First-principles data

[r2SCAN+rVV10] Sn7PbSr8K8HCl38F [P1, No. 1]: volume per atom = 26 Å^3/atom
[r²SCAN] Nb2TiB4 [Immm, No. 71]: volume per atom = 10 Å^3/atom
[r²SCAN] GaCuBaNa2Si3 [Pmn2_1, No. 31]: volume per atom = 24 Å^3/atom
[r2SCAN+rVV10] VScO4 [P2/c, No. 13]: volume per atom = 10 Å^3/atom [experiment: VScO4 (I41/amd): volume 11.72 Å³/atom (diffraction)]
[r²SCAN] La8Rh7 [P-3m1]: volume per atom = 26 Å^3/atom
[r²SCAN] HoNi4As2 [P42/mnm]: volume per atom = 14 Å^3/atom
[r²SCAN] AlRuThH2 [P6_3/mmc, No. 194]: volume per atom = 14 Å^3/atom
[r2SCAN+rVV10] MnSrGe [P4/nmm, No. 129]: volume per atom = 27 Å^3/atom [experiment: volume 24.24 Å³/atom (diffraction)]
[r²SCAN] Tl2TaHf3B6 [P3m1, No. 156]: volume per atom = 13 Å^3/atom
[r²SCAN] GaAuZr [P6_3mc, No. 186]: volume per atom = 19 Å^3/atom
[r²SCAN] W2TiB4 [P4_2/mmc, No. 131]: volume per atom = 10 Å^3/atom
[r2SCAN+rVV10] MoBi23As8Te23Se [P1, No. 1]: volume per atom = 33 Å^3/atom
[r²SCAN] CaFe2O4-type Sc2SrO4: volume per atom = 12 Å^3/atom
[r²SCAN] Al2PtLi2 [P-3m1, No. 164]: volume per atom = 18 Å^3/atom
[r2SCAN+U] Rh2NiO4 [Imma, No. 74]: volume per atom = 11 Å^3/atom
[r2SCAN+rVV10] LiGeSi3As4 [Cm, No. 8]: volume per atom = 24 Å^3/atom
[optB86b-vdW] RhBi2 [P-1]: volume per atom = 26 Å^3/atom [experiment: RhBi2 (P21/c): volume 24.14 Å³/atom (diffraction)]
[r²SCAN] SiC [R-3m]: volume per atom = 10 Å^3/atom [experiment: SiC (R3m): volume 10.34 Å³/atom (diffraction)]
[r²SCAN] Al4Pd2Li [R-3m, No. 166]: volume per atom = 15 Å^3/atom
[r²SCAN] PbHg3 [Cmcm, No. 63]: volume per atom = 29 Å^3/atom
[r2SCAN+rVV10] HfY10CaON11 [P4/mmm, No. 123]: volume per atom = 14 Å^3/atom
[r²SCAN] Co16Si15As [R3, No. 146]: volume per atom = 11 Å^3/atom
[r²SCAN] AlAcF6 [R-3, No. 148]: volume per atom = 12 Å^3/atom
[r²SCAN] CoN [P4_2/mmc, No. 131]: volume per atom = 10 Å^3/atom
[GGA-PBEsol] Be2Ni3 [P4/mmm, No. 123]: volume per atom = 9 Å^3/atom
[r²SCAN] InAl3P4 [Pmn21]: volume per atom = 22 Å^3/atom
[r²SCAN] NiY2Lu [Pnma, No. 62]: volume per atom = 26 Å^3/atom
[r²SCAN] Zr2InN2 [P4/nmm, No. 129]: volume per atom = 15 Å^3/atom
[r2SCAN+rVV10] RhTa2F12·2H2O [P-1, No. 2]: volume per atom = 12 Å^3/atom
[r²SCAN] MoB2O6 [P2/c, No. 13]: volume per atom = 13 Å^3/atom
[r²SCAN] Zn3BeO4 [Pmn21]: volume per atom = 10 Å^3/atom
[r²SCAN] Al3ScO6 [R-3, No. 148]: volume per atom = 9 Å^3/atom